MgHf4Nb6Sn4C8 (P2/m, No. 10) by DFT-r2SCAN => formation energy with respect to competing phases 26 meV atom⁻¹, total density of states (TDOS) at E_F 0.21 per eV per atom
SnSi2N4 (R-3, No. 148) by DFT-HSE06 => computed E_g 4.0 eV
ordered Ta0.5Nb0.5N (P-6, No. 174), (11-20)-oriented surface by DFT-r2SCAN => surface formation energy 2.9 J m-2
Bi12ZnGa11O48 (Cmmm) by DFT-HSE06 (remark: the magnetic order is undecided) => maximum magnetic moment on an individual atom 0.18 Bohr magnetons, μ_0M 0.01 T
Si5O4N4 (Pmc21) by DFT-PBEsol => computed direct gap E_g^dir 4.86 eV
Sm2GeSb (Cmcm, No. 63), (010)-oriented surface by DFT-r2SCAN => surface formation energy 0.6 J m-2
1T-NbTe2 by r2SCAN+rVV10 => ΔH_f -0.5 eV per atom
Ti4N5 (I4/m, No. 87), slab: large by DFT-r2SCAN (remark: −1.32 eV on another face) => r²SCAN adsorption energy of Cl -0.99 eV
Bi2S3 (P21/c, No. 14) by r2SCAN+rVV10 => atomic volume 26 Å³ per atom; vs experiment: Bi2S3 (Pnma): volume 25.36 Å³/atom (diffraction)
LaIrS3 (Pnma, No. 62), substitutional calcium on the lanthanum site by the study of a defect (r2SCAN, against HSE06's band edges) => dopant formation energy ΔE_f at E_F = E_VBM + E_g/2 0.21 eV
Tm16BiTe26 (C2/m, No. 12) by r2SCAN+rVV10 => atomic volume 34 Å³ per atom
InSe (Pnnm) by derived from a search for surface states (r2SCAN) => semilocal E_g(surface)/E_g(bulk) 98 %
La4W5ReO24 (P1, No. 1) by DFT-HSE06 (remark: the magnetic order is undecided) => maximum magnetic moment on an individual atom 0.33 Bohr magnetons, μ_0M 0.02 T, magnetic energy difference ΔE = E_other − E_FM (lowest-energy other order) 0.0 meV per magnetic atom
Co3GeAs2 (Pnma, No. 62) by DFT-r2SCAN => bulk modulus K 173 GPa
TiSi15C16 (I-43m, No. 217) by DFT-r2SCAN => total magnetic moment per atom 0.0 μ_B/atom
Al23VTe14S22 (P1) by r2SCAN+rVV10 => ΔH_f -1.0 eV per atom